NiScC₂ in P4/nmm, tetragonal by r2SCAN => volume 10 Å³ per atom
AuPt in Pm, monoclinic by PBE => energy of formation 0.0 eV per atom
DCPA in Cmc2₁, orthorhombic by r2SCAN => volume 12 Å³ per atom [measured: CaHPO4 (P1): volume 11.05 Å³/atom (diffraction)]
NiY₂BaO₅ in P4/mbm, tetragonal, no spin by r2SCAN => energy of formation -3.1 eV per atom
cubic double perovskite barium magnesium tungstate by DD-r2SCANH with spin-orbit coupling => calculated band gap 5.2 eV
L21 AlVCo₂ by r2SCAN => energy of formation -0.4 eV per atom
Sn₅Ni₃K in P6/mmm, hexagonal, (0001) face, another cut, no spin by PBE => surface energy 0.3 J/m²
C: diamond with 3 C removed, in charge state −1, structure 73b1e7 by PBEsol => energy from the start 0.00 eV
cation-first Mg₂Cd₂Se₃Te/In₂PAs interface with In₂PAs under +0.5% strain by PBEsol => size of the barrier's strain 1.81 %
Al₂BaGe₂ in I4/mmm, tetragonal by r2SCAN => volume 24 Å³ per atom [measured: volume 23.56 Å³/atom (diffraction)]
InBaSiH in R3̄m, rhombohedral, (0001) face by r2SCAN+rVV10 => surface energy 0.4 J/m²
CoNdSi₂ in Cmcm, orthorhombic by r2SCAN => energy of formation -0.7 eV per atom
sodium yttrium sulfide in R3̄m, rhombohedral by r2SCAN+rVV10 => energy of formation -2.2 eV per atom
Ni₂PuSi₂ in I4/mmm, tetragonal by r2SCAN => net moment 0.0 μB per atom
Cu₃Mn₂Si in P6₃/mmc, hexagonal by r2SCAN => largest atomic moment 4.00 μB, magnetisation 0.00 T, size of the spin polarisation at Fermi level 0.0 %, lead of parallel spins over the best other order -117 meV per magnetic atom
In(SeO4)(OH) in Cc by r2SCAN => volume 13 Å³ per atom